Computed values

Within G₀W₀@r2SCAN, corundum-type Mg4Ta2O9 in P-3c1 (start: r²SCAN) is found to have a smallest direct quasiparticle gap from G0W0 on top of r2SCAN of 7.00 eV and a G₀W₀/r²SCAN gap difference E_g(direct) − E_g(fundamental) of 0.00 eV.
SnTi2O6 in P-31m, No. 162 (start: r²SCAN) was studied in G₀W₀@r2SCAN, where its smallest direct quasiparticle gap from G0W0 on top of r2SCAN equals 4.18 eV and its G₀W₀/r²SCAN gap difference E_g(direct) − E_g(fundamental) equals 0.49 eV.
Experiment gives CsSnS3 (P-1) a band gap of 2.44 eV (triclinic). Within G₀W₀@r2SCAN, CsSnS3 in P-1 (start: r²SCAN) is found to have a smallest direct quasiparticle gap from G0W0 on top of r2SCAN of 3.41 eV and a G₀W₀/r²SCAN gap difference E_g(direct) − E_g(fundamental) of 0.17 eV.
When MgSe (F-43m) is measured, the band gap is 4.0 eV (zincblende). Within G₀W₀@r2SCAN, zinc-blende MgSe in F-43m (start: r²SCAN) is found to have a smallest direct quasiparticle gap from G0W0 on top of r2SCAN of 4.63 eV and a G₀W₀/r²SCAN gap difference E_g(direct) − E_g(fundamental) of 0.00 eV.
WNb2Ba4O12 in R3m, No. 160 (start: r²SCAN) was studied in G₀W₀@r2SCAN, where its smallest direct quasiparticle gap from G0W0 on top of r2SCAN equals 4.55 eV and its G₀W₀/r²SCAN gap difference E_g(direct) − E_g(fundamental) equals 0.00 eV.
When Ga0.25Al0.75N (alloy, P63mc) is measured, the band gap is 5.2 eV (film, doped, 295 K, photoluminescence). Within G₀W₀@r2SCAN, ordered Ga0.25Al0.75N in Pm, No. 6 (start: r²SCAN) is found to have a smallest direct quasiparticle gap from G0W0 on top of r2SCAN of 5.56 eV and a G₀W₀/r²SCAN gap difference E_g(direct) − E_g(fundamental) of 0.00 eV.
Within G₀W₀@r2SCAN, ZnMg2Se2S in Cmc2_1, No. 36 (start: r²SCAN) is found to have a smallest direct quasiparticle gap from G0W0 on top of r2SCAN of 4.27 eV and a G₀W₀/r²SCAN gap difference E_g(direct) − E_g(fundamental) of 0.00 eV.
Within G₀W₀@r2SCAN, Ti3Sm2Na2O10 in I4/mmm, No. 139 (remark: 4f levels left out) is found to have a smallest direct quasiparticle gap from G0W0 on top of r2SCAN of 4.53 eV and a G₀W₀/r²SCAN gap difference E_g(direct) − E_g(fundamental) of 0.38 eV.
Measurements on PbS (Fm-3m) find a smallest direct gap of 0.41 eV (rocksalt, 300 K). rock-salt PbS (start: r²SCAN) was studied in G₀W₀@r2SCAN, where its smallest direct quasiparticle gap from G0W0 on top of r2SCAN equals 0.95 eV and its G₀W₀/r²SCAN gap difference E_g(direct) − E_g(fundamental) equals 0.00 eV.
Within G₀W₀@r2SCAN, ZnCa2AsN in P2_1/m, No. 11 (start: r²SCAN) is found to have a smallest direct quasiparticle gap from G0W0 on top of r2SCAN of 1.91 eV and a G₀W₀/r²SCAN gap difference E_g(direct) − E_g(fundamental) of 0.10 eV.
Ba2Zr3S8 in C2/m (start: r²SCAN) was studied in G₀W₀@r2SCAN, where its smallest direct quasiparticle gap from G0W0 on top of r2SCAN equals 2.95 eV and its G₀W₀/r²SCAN gap difference E_g(direct) − E_g(fundamental) equals 0.23 eV.
Within G₀W₀@r2SCAN, Cs2Mo4O13 in P-1 (start: r²SCAN) is found to have a smallest direct quasiparticle gap from G0W0 on top of r2SCAN of 5.41 eV and a G₀W₀/r²SCAN gap difference E_g(direct) − E_g(fundamental) of 0.01 eV.